First-principles data

According to PET-MAD-S 1.6 (machine-learned potential), CuSn [No. 10] (remark: doubtful: it relaxed to a cell whose proportions differ from the given one's by over 8%) has a volume of 19 Å³/atom. Experiment gives CuSn (P63/mmc) a volume of 19.33 Å³/atom (diffraction).

According to N12, EuFeGe3 [I4mm] has a density of states within about 0.2 eV of the Fermi level of 1.083 states/eV per atom, a spin polarisation near the Fermi level of 47.58 % and a largest spin moment on one atom of 6.489 μB.

At the OFR2 level, V3Ru2Ir [C2/m] shows an energy of formation of -0.3 eV/atom.

According to hybrid DFT (HSE06), HfTi$_{2}$Zn$_{3}$ [No. 123] has a computed band gap of 0.0 eV.

According to DFT (r2SCAN), Al3AsSb2 [Imm2] has an energy of formation of -0.4 eV/atom.

At the PET-MAD-S 1.6 (machine-learned potential) level, TiRu2P2 [I4/mmm] shows an elastic constant C44 of 64.28 GPa, a Poisson's ratio (Hill average) of 0.298, a longitudinal speed of sound in a polycrystal of 6.612 km/s, a transverse speed of sound in a polycrystal of 3.546 km/s and an elastic Debye temperature of 488.0 K.

At the PET-MAD-S 1.6 (machine-learned potential) level, PbZn$_{4}$Se$_{3}$Te$_{2}$ [No. 160] (at the lattice parameters of CdZn$_{4}$Se$_{3}$Te$_{2}$) (remark: without LO-TO splitting) shows a top optical phonon of 236 cm-1.

According to DFT (r2SCAN), Ti$_{2}$SbS [No. 160] has a resistivity times mean free path, ρλ (in the basal plane) of 12.80 10⁻¹⁶ Ω m² and a resistivity times mean free path, ρλ (along c) of 13.92 10⁻¹⁶ Ω m².

According to rSCAN, Al$_{2}$Se$_{2}$Te [No. 109] (-3% axial strain in the [100] direction) has an energy relative to the unstrained cell of 5.265 meV/atom and a uniaxial stress, positive in tension of -1.860 GPa.

According to hybrid DFT (HSE06), Ca$_{4}$SnTe$_{5}$ [No. 139] has a volume of 32 Å³/atom.

At the hybrid DFT (HSE06) level, HfTiRh2As2 [P-4m2] shows a computed band gap of 1.7 eV.

At the DFT (PBEsol) level, AgIn$_{2}$NiBiSb [No. 5] shows a volume of 21 Å³/atom.